Simulation summary

When rhombohedral Ba16FeGe15Si16 (R3) is calculated with r2SCANh (remark: the magnetic order is undecided), the largest local moment is 3.07 μB and the μ_0M_s is 0.04 T. We ran DFT-r2SCAN on a (111)-oriented orthorhombic tantalum monoboride surface (Cmcm) and found that its surface energy γ is 3.30 J m⁻². When monoclinic RbC2O2 (C2/m) is calculated with DFT-HSE06, the calculated energy gap is 4.20 eV. When trigonal ordered Ge0.5Si0.5O2 (P3_121) is calculated with DFT-r2SCAN, the V/N is 13.0 Å3/atom. We ran DFT-r2SCAN on hexagonal Zr2Co3Ga (P6_3/mmc) and found that its calculated energy gap is 0.00 eV. When Sc5Se8 (C2/m) is calculated with DFT-PBEsol, the density is 4.58 g/cm³, the energy relative to competing phases is 71 meV/atom and the N(EF) is 0.33 per eV per atom. When a (112)-oriented tetragonal Pd8Ga2Te surface (P4/mmm) is calculated with DFT-r2SCAN, the vacuum work function is 4.69 eV. When tetragonal Nb3As (P4_2/n) is calculated with DFT-r2SCAN, the net magnetization is 0.00 μB per atom. We ran the study of adsorption in HSE06 (starting from r2SCAN's structures) on a (100)-oriented chalcopyrite zinc tin phosphide surface (I-42d) and found that its E_ads of CO (HSE06) is -0.33 eV. We ran DFT-r2SCAN on trigonal Be35MoO36 (P3m1) and found that its net magnetization is 0.00 μB per atom. Experiment gives ThSi2 (I41/amd) a volume of 20.35 Å³/atom (diffraction). When α-thorium disilicide is calculated with DFT-PBEsol, the V/N is 20.0 Å3/atom. When a (100)-oriented tetragonal V3CrIr4 surface (P4/mmm) is calculated with DFT-r2SCAN, the surface energy γ is 2.80 J m⁻². When orthorhombic Ti3GaC (Cmcm) is calculated with DFT-r2SCAN, the modulus of rigidity is 115 GPa and the Young's modulus E is 277 GPa. When Ag2TeO3 (P21/c) is calculated with DFT-r2SCAN, the B0 is 38 GPa. When SrCo2Ge2 (I4/mmm) is calculated with DFT-r2SCAN, the formation energy is -0.36 eV per atom. When Sc2ZrOs2Cd (P-3m1) is calculated with DFT-r2SCAN, the B0 is 146 GPa.